Calculated properties

rev-vdW-DF2 run on chalcopyrite ZnSnP2 (remark: without LO-TO splitting) finished: highest zone-center phonon frequency = 343 cm⁻¹
PBE0 run on spinel Tm2CdS4 finished: volume = 24.6 Å³ per atom
HSEsol run on LuNi2B2C (space group I4/mmm, tetragonal) finished: formation energy = -0.52 eV per atom
r2SCAN+D3 run on O'3-NaNiO2 finished: bulk modulus = 137 GPa [measured: bulk modulus = 119.6 GPa (monoclinic Jahn-Teller distorted layered, 290 K, high-pressure neutron powder diffraction)]
HSE06+D3 run on Ruddlesden-Popper Ba3Zr2S7 (space group P42/mnm, tetragonal) finished: calculated band gap = 1.54 eV [measured: band gap = 1.28 eV (single crystal, 295 K, photoluminescence peak)]
BLYP run on LuSi (space group Cmcm, orthorhombic) finished: volume = 20.9 Å³ per atom
G0W0 from r2SCAN run on BaLa2In2S7 (space group Pbam, orthorhombic), on the r2SCAN structure finished: calculated least direct gap = 2.60 eV
PBE+D3 run on Cs2CrO4 (space group Pnma, orthorhombic) finished: volume = 21.6 Å³ per atom [measured: volume = 20.71 Å³/atom (diffraction)]
LDA run on wurtz-stannite Cu2ZnSiS4 finished: lattice constant a = 7.202 Å, lattice constant b = 6.285 Å, lattice constant c = 6.014 Å [measured: a = 7.437, b = 6.4, c = 6.139 Å (296 K, diffraction, on the paper's own axes)]
r2SCAN+D4 run on perovskite GdMnO3 finished: spin moment of Gd = 6.85 μB, spin moment of Mn = 3.26 μB
LDA run on LiIO3 (space group P63) finished: formation energy = -1.23 eV per atom [measured: formation enthalpy = -120.31 kcal/mol (298 K)]
HSEsol run on LaRu4P12 (space group Im-3, cubic) finished: elastic constant C33 = 348 GPa, elastic constant C44 = 121 GPa, elastic constant C66 = 121 GPa